[DFT (r2SCAN)] Ca2Cu3InGa4 (P-4m2): average volume per atom = 18.6 Å3/atom
[DFT (r2SCAN)] Bi2(SO4)3 (bismuth(III) sulfate) (No. 14): average volume per atom = 15.0 Å3/atom
[r2SCAN+rVV10] K2BiAlTe4 (No. 121): average volume per atom = 34.5 Å3/atom
[r2SCAN+rVV10] Rb3Ag2CaBr9 (No. 164): average volume per atom = 32.1 Å3/atom
[DFT (r2SCAN)] Sr3O2(AsO4) (Cmc21): average volume per atom = 16.7 Å3/atom
[DFT (r2SCAN)] Zr3Ga (Pm-3m): average volume per atom = 20.5 Å3/atom
[DFT (r2SCAN)] CsBaCuF6 (No. 12): average volume per atom = 18.8 Å3/atom
[DFT (r2SCAN)] CaAsP2 (No. 2): average volume per atom = 21.3 Å3/atom
[r2SCAN+rVV10] EuSn2O2(OH)2 (No. 4): average volume per atom = 14.7 Å3/atom
[DFT (r2SCAN)] Cu3Au2Zn6 (Imm2): average volume per atom = 14.3 Å3/atom
[DFT (r2SCAN)] La8IrPd2 (No. 12): average volume per atom = 32.9 Å3/atom
[DFT (r2SCAN)] Pt8Ga (No. 139): average volume per atom = 15.1 Å3/atom
[DFT (r2SCAN)] CaTiS3 (calcium titanium sulfide) (No. 62): average volume per atom = 19.9 Å3/atom
[r2SCAN+rVV10] Sb2Te2Se (No. 62): average volume per atom = 34.2 Å3/atom [experiment: Sb2Te2Se (R-3m): volume 30.32 Å³/atom (302 K, diffraction)]
[r2SCAN+rVV10] La2MgN (R3m): average volume per atom = 26.1 Å3/atom
[DFT (r2SCAN)] Sc5MgRu6 (No. 71): average volume per atom = 16.1 Å3/atom
[DFT (r2SCAN)] Pb2NpTeO8 (No. 14): average volume per atom = 14.8 Å3/atom
[DFT (r2SCAN)] Rb2KCuF6 (Fm-3m): average volume per atom = 16.8 Å3/atom
[DFT (r2SCAN)] TiNbAu (No. 129): average volume per atom = 17.2 Å3/atom
[DFT (r2SCAN)] In7Ga4 (No. 187): average volume per atom = 24.1 Å3/atom
[DFT (r2SCAN)] BaB12H12 (barium dodecahydro-closo-dodecaborate) (No. 159): average volume per atom = 10.8 Å3/atom
[DFT (r2SCAN)] K6RhF12 (No. 2): average volume per atom = 18.5 Å3/atom
[DFT (r2SCAN)] Ta3Al (No. 63): average volume per atom = 17.3 Å3/atom
[DFT (r2SCAN)] ZnSeF (No. 5): average volume per atom = 21.0 Å3/atom